{"formula": "NaAuC2", "sg": "P4/mmm", "xc": "HSE06", "calculated lowest direct bandgap [eV]": 2.07}
{"formula": "MnNiGa3", "sg": "P3m1", "xc": "r2SCAN", "magnetization M [μB per atom]": 0.7}
{"formula": "CaLa3Sb2Te3", "sg": "P63/mcm", "xc": "PBE", "formation enthalpy [eV atom⁻¹]": -1.4}
{"formula": "Ba3Ga2Sn2", "sg": "Immm", "xc": "r2SCAN", "formation enthalpy [eV atom⁻¹]": -0.7}
{"formula": "ZnMoO4", "sg": "Fd-3m", "xc": "r2SCAN", "calculated lowest direct bandgap [eV]": 4.36, "experiment": "ZnMoO4 (wolframite, P2/c): band gap = 3.22 eV"}
{"formula": "LaCoRuAs2", "sg": "Cccm", "xc": "r2SCAN", "bulk elastic modulus [GPa]": 109}
{"formula": "EuGa2", "sg": "P6/mmm", "xc": "r2SCAN", "highest magnetic moment on any atom [μB]": 6.82, "net magnetization [T]": 0.00, "abs((N_↑ − N_↓)/(N_↑ + N_↓)) at EF [%]": 0.0, "energetic preference for ferromagnetism over the lowest-lying alternative ordering [meV per magnetic atom]": -5}
{"formula": "CoPdP", "sg": "P4/nmm", "xc": "r2SCAN", "volume per atom [Å3/atom]": 12}
{"formula": "Na4Ge2Te5", "sg": "P-1", "xc": "r2SCAN+rVV10", "shear modulus [GPa]": 12, "tensile modulus [GPa]": 30}
{"formula": "Li4TiS4", "sg": "P-43m", "xc": "HSEsol", "calculated lowest direct bandgap [eV]": 3.89, "mass density [g/cm^3]": 1.82}
{"formula": "V3Mo2GaC4", "sg": "P6_3/mmc", "xc": "r2SCAN", "volume per atom [Å3/atom]": 11}
{"formula": "Pa4VS5", "sg": "R-3m", "xc": "r2SCAN", "remark": "the magnetic order is undecided", "magnetization M [μB per atom]": 0.0}
{"formula": "Cs2LiVS4", "sg": "Fddd", "xc": "r2SCAN+rVV10", "volume per atom [Å3/atom]": 30, "experiment": "volume = 29.98 Å³/atom (diffraction)"}
{"formula": "CsKFe2O4", "sg": "I-4", "xc": "r2SCAN", "mass density [g/cm^3]": 4.21, "energy relative to the most stable decomposition products [meV/atom]": 10, "cohesive energy of the solid [eV atom⁻¹]": 4.55}
{"formula": "calcite-type MgCO3", "xc": "r2SCAN", "magnetization M [μB per atom]": 0.0}
{"formula": "ZrTeCl2", "sg": "Pnma", "xc": "HSE06", "calculated band-gap energy [eV]": 1.4}
{"formula": "CuZn2GaSe4", "sg": "Pmn21", "xc": "r2SCAN", "volume per atom [Å3/atom]": 22}
{"formula": "LaAlSiH", "sg": "I41md", "case": "element: H", "xc": "r2SCAN", "binding energy averaged over all H atoms in the crystal [eV atom⁻¹]": 0.06, "(V_filled − V_empty)/V_empty for H insertion [%]": 1.1, "ΔE vs. competing phases (all H extracted) [meV/atom]": -56, "absolute H-induced volumetric strain relative to the emptied crystal [%]": 1.1, "average H binding energy [eV]": 0.06}
{"formula": "V2IrC", "sg": "P6_3/mmc", "xc": "r2SCAN", "mass density [g/cm^3]": 11.16, "energy relative to the most stable decomposition products [meV/atom]": 10, "cohesive energy of the solid [eV atom⁻¹]": 6.64, "N(EF) [per eV per atom]": 0.62}
{"formula": "NaGa2H7", "sg": "R-3", "xc": "r2SCAN", "mass density [g/cm^3]": 1.76, "cohesive energy of the solid [eV atom⁻¹]": 2.36}
{"formula": "LuSBr", "sg": "P4/nmm", "xc": "r2SCAN+rVV10", "calculated band-gap energy [eV]": 0.3}
{"formula": "Li2FePdO4", "sg": "P-1", "xc": "r2SCAN", "magnetization M [μB per atom]": 0.0}
{"formula": "BaMgSe2", "sg": "R-3m", "case": "start: r²SCAN", "xc": "G₀W₀@r2SCAN", "lowest direct QP gap from one-shot GW starting from r2SCAN [eV]": 3.64, "Eg,dir − Eg (G0W0 on r2SCAN) [eV]": 0.35}
{"formula": "BaSrTiO4", "sg": "P-1", "xc": "r2SCAN", "mass density [g/cm^3]": 4.81, "cohesive energy of the solid [eV atom⁻¹]": 6.12}
{"formula": "NaLuHf2O6", "sg": "R3", "xc": "r2SCAN", "volume per atom [Å3/atom]": 13}
{"formula": "TiVGeC", "sg": "P6_3mc", "xc": "r2SCAN", "highest magnetic moment on any atom [μB]": 0.39, "net magnetization [T]": 0.11, "abs((N_↑ − N_↓)/(N_↑ + N_↓)) at EF [%]": 1, "energetic preference for ferromagnetism over the lowest-lying alternative ordering [meV per magnetic atom]": 2}
{"formula": "YCuMn2O6", "sg": "Pmn2_1", "xc": "r2SCAN", "formation enthalpy [eV atom⁻¹]": -2.2}
{"formula": "Sr2FeSnO6", "sg": "P2_1/c", "xc": "r2SCAN+U", "magnetization M [μB per atom]": 0.4}
{"formula": "Ca3EuO4", "sg": "Pm-3m", "xc": "r2SCAN+U, with Eu²⁺ and U = 5 eV", "r2SCAN+U energy of the lowest unoccupied 4f state [eV]": 13.0, "energy position of the topmost occupied 4f state from r²SCAN+U [eV]": 2.5}
{"formula": "Y6Fe7Al5", "sg": "R-3m", "xc": "r2SCAN", "remark": "the magnetic order is undecided", "highest magnetic moment on any atom [μB]": 2.78, "net magnetization [T]": 0.44, "abs((N_↑ − N_↓)/(N_↑ + N_↓)) at EF [%]": 46, "energetic preference for ferromagnetism over the lowest-lying alternative ordering [meV per magnetic atom]": 3.5}
{"formula": "BaTiSi3O9", "sg": "P-6c2", "xc": "r2SCAN", "formation enthalpy [eV atom⁻¹]": -3.2}
{"formula": "PdF2", "sg": "P-31m", "xc": "r2SCAN", "shear modulus [GPa]": 23.9, "tensile modulus [GPa]": 66}